Calculated properties

r2SCAN meta-GGA predicts that U3NiRu2Al3 [P-62m] has a magnetic moment of 0.00 μB per atom.
HSE06+D3 predicts that YBiS3 [Pnma] has a magnetic moment of 0.00 μB per atom.
r2SCAN meta-GGA gives Ca2PtAu [P4/mmm] a magnetic moment of 0.00 μB per atom.
r2SCAN meta-GGA predicts that ThNiSi [P63/mmc] has a magnetic moment of 0.00 μB per atom.
r2SCAN meta-GGA predicts that cobalt pyroborate [C2] has a magnetic moment of 0.00 μB per atom.
DFT (PBE) predicts that NaAgCrO4 [I-4] has a magnetic moment of 0.00 μB per atom.
PBE+U gives NaV2F6 [C2/m] (remark: the magnetic order is undecided) a magnetic moment of 0.56 μB per atom.
r2SCAN meta-GGA gives Bi2GeTe4 [R-3m] a magnetic moment of 0.00 μB per atom.
DFT (PBE) predicts that Ta3B4 [Immm] has a magnetic moment of 0.00 μB per atom.
r²SCAN+D4 predicts that Sb6Te7Se2 [P-3m1] has a magnetic moment of 0.00 μB per atom.
HSE06 hybrid DFT gives FeF3 [P6322] a magnetic moment of 0.00 μB per atom.
r²SCAN+D4 predicts that N3S3Cl3 [P21/m] has a magnetic moment of 0.00 μB per atom.
HSE06 hybrid DFT predicts that CsTlHfO3 [P21/m] has a magnetic moment of 0.00 μB per atom.
In experiments on YbOCl (R-3m), the saturation moment per atom is 0.5667 μB (layered trigonal R-3m, single crystal, in a saturating field, in the basal plane, 1.8 K, vibrating sample magnetometry). r2SCAN meta-GGA predicts that ytterbium oxide chloride [R-3m] (remark: the magnetic order is undecided) has a magnetic moment of 0.33 μB per atom.
r2SCAN meta-GGA gives Ca2B6O11 [P4bm] a magnetic moment of 0.00 μB per atom.
DFT (PBE) gives CuB6S2 [C2/m] a magnetic moment of 0.00 μB per atom.
r2SCAN meta-GGA gives SrMoF6 [Fm-3m] a magnetic moment of 0.00 μB per atom.
r2SCAN meta-GGA gives diboron trioxide [P212121] a magnetic moment of 0.00 μB per atom.
r²SCAN+rVV10 predicts that Be11B2C5 [P3m1] has a magnetic moment of 0.00 μB per atom.
r2SCAN meta-GGA gives YbNiH5 [Immm] (remark: the magnetic order is undecided) a magnetic moment of 0.02 μB per atom.
r²SCAN+rVV10 predicts that K4CrAgAs3 [P21/m] has a magnetic moment of 0.00 μB per atom.
r²SCAN+U+rVV10 gives Ba2CoO3I [P4/nmm] a magnetic moment of 0.00 μB per atom.
DFT (PBE) gives K3VSe4 [Cmc21] a magnetic moment of 0.00 μB per atom.
r2SCAN meta-GGA predicts that In2SnS4 [P3m1] has a magnetic moment of 0.00 μB per atom.